DFT-PBE run on Ca2BiNbO6 (space group Amm2, no. 38) finished: formation energy per atom = -2.42 eV/atom
MACE-MPA-0+D3(BJ) (machine-learned potential) run on Zn3Bi2S2Cl8 (space group C2/m, no. 12), under biaxial strain of -1% in the (001) plane finished: total energy per atom referenced to zero strain = 1.072 meV atom⁻¹, ⟨σ∥⟩ (tension positive) = -0.736 GPa
DFT-PBEsol run on MgZnGe2O6 (space group R3, no. 146), 6 GPa finished: computed band-gap energy = 3.17 eV
DFT-PBEsol run on GeBiSbSe4 (space group I-4m2, no. 119) finished: lattice parameter along the a axis = 5.711 Å, unit-cell parameter c = 11.29 Å, mass density = 6.486 g/cc, mean nearest-neighbor separation = 2.801 Å
MACE-MPA-0 (machine-learned potential) run on ordered In1.5Al0.5O3 (space group R3, no. 146) (remark: without LO-TO splitting) finished: highest phonon wavenumber at q = 0 (without LO–TO splitting) = 607 cm-1
DFT-PBE run on CuAl3 (space group P4/mmm, no. 123) (remark: without LO-TO splitting) finished: highest phonon wavenumber at q = 0 (without LO–TO splitting) = 284 cm-1
DFT-PBEsol run on ZrNCl, 2D sheet, +2.4% in-plane biaxial strain finished: mean nearest-neighbor separation = 2.301 Å, vertical height h between the lowest and highest atoms = 5.497 Å, shortest N–X distance (X in the first shell) = 2.145 Å, longest N bond length in the first coordination shell = 2.173 Å
r2SCAN+rVV10 run on 3R-MoTe2 finished: V/N = 25.8 A^3/atom; vs experiment: MoTe2 (P63/mmc): volume = 24.96 Å³/atom (diffraction)
PET-OMAD-S (machine-learned potential) run on spinel CoNi2S4, under biaxial strain of -2.4% in the (001) plane finished: V/N = 13.7 A^3/atom
DFT (r2SCAN) run on PtMnSi (space group F-43m, no. 216) finished: magnetization M = 1.16 μ_B/atom; vs experiment: PtMnSi (orthorhombic TiNiSi-type, Pnma): saturation moment per atom = 1 μB (in a saturating field, 2 K, pulsed-field magnetisation up to 600 kOe)
DFT-PBEsol run on TiTaMo (space group Imma, no. 74) finished: computed band-gap energy = 0.00 eV
DFT (r2SCAN) run on ScNb3Al12 (space group P4mm, no. 99) finished: N(E) within ~0.4 eV of EF = 0.305 states/eV per atom
DFT (LDA) run on ZrSnS4 (space group P-3m1, no. 164) finished: V/N = 21.3 A^3/atom
PBE+U run on KLaV2O7 (space group P4/mmm, no. 123) finished: largest local magnetic moment (spin contribution) = 0.000 Bohr magnetons
GFN1-xTB (tight binding) run on Ru6Ir (space group P-3m1, no. 164), 6 GPa finished: V/N = 13.9 A^3/atom
DFT (r2SCAN) run on Ta3NbCN3 (space group Cm, no. 8) finished: lattice parameter along the a axis = 13.19 Å, b-axis length = 3.200 Å, unit-cell parameter c = 5.523 Å, mass density = 10.80 g/cc, mean nearest-neighbor separation = 2.010 Å, lattice angle β of the conventional cell = 114.6 degrees
DFT-PBEsol run on NbSnS4, 2D sheet finished: work function Φ = 5.67 eV
DFT-PBE run on Mg3SnO (space group Pm-3m) finished: mass density = 4.075 g/cc, mean nearest-neighbor separation = 2.377 Å, lattice parameter along the a axis = 4.390 Å, average Mg-site bond length (2 nearest neighbors) = 2.195 Å
DFT-PBE run on Mn6AlBSb (space group P-6, no. 174) finished: magnetization M = 1.14 μ_B/atom
rSCAN run on FeCoGeSi (space group P21, no. 4) (remark: doubtful) finished: N(E) within ~0.2 eV of EF = 0.256 states/eV per atom, spin polarisation near the Fermi level = -30.97 %
DFT-PBE run on TaNb2P3 (space group Cm, no. 8) finished: lattice parameter along the a axis = 11.91 Å, b-axis length = 3.335 Å, unit-cell parameter c = 10.05 Å, mass density = 7.968 g/cc, mean nearest-neighbor separation = 2.539 Å, lattice angle β of the conventional cell = 106.3 degrees
DFT (r2SCAN) run on 4H-Ag finished: N(E) within ~0.2 eV of EF = 0.266 states/eV per atom, ⟨vF⟩ = 14.15 10⁵ m/s, arithmetic mean of the Voigt and Reuss shear moduli = 29.27 GPa, Young's modulus (Voigt–Reuss–Hill average) = 80.25 GPa, elastic tensor component C11 = 140.3 GPa, elastic tensor component C12 = 90.70 GPa; vs experiment: Ag (Fm-3m): Young's modulus = 75.8 GPa (298 K); Ag (fcc, Fm-3m): shear modulus = 30.3 GPa
RPBE run on CdGeAs2 (space group Amm2, no. 38) finished: N(E) within ~0.4 eV of EF = 0.286 states/eV per atom
vdW-DF-C09 run on L11 PdPt (space group R-3m), +4.5% shear strain between [11-20] and [0001] finished: N(E) within ~0.2 eV of EF = 1.733 states/eV per atom, ⟨vF⟩ = 3.589 10⁵ m/s